First-principles data

r2SCAN run on MgCrZr2N4 (space group I4/mmm, tetragonal) finished: formation energy = -1.5 eV/atom
HSEsol run on CsKLi4Se2S (space group P4/nmm, tetragonal) finished: formation energy = -1.4 eV/atom
r2SCAN run on MgGeP2 (space group P41212, tetragonal) finished: formation energy = -0.3 eV/atom
r2SCAN run on TiO2 (space group I4/m) finished: formation energy = -3.3 eV/atom; vs lab value: TiO2 (P42/mnm): formation enthalpy = -943.9 kJ/mol (298 K, CODATA review of thermochemical data)
vdW-DF-cx run on TaSiAs (space group P4/nmm, tetragonal) finished: formation energy = -0.6 eV/atom
r2SCAN run on Nb4WCN4 (space group Amm2, orthorhombic) finished: formation energy = -1.1 eV/atom
HSE06 run on Ga3AlO6 (space group R-3, rhombohedral) finished: formation energy = -2.2 eV/atom
r2SCAN run on Mn4Rh3Te4 (space group I-42m, tetragonal) finished: formation energy = -0.4 eV/atom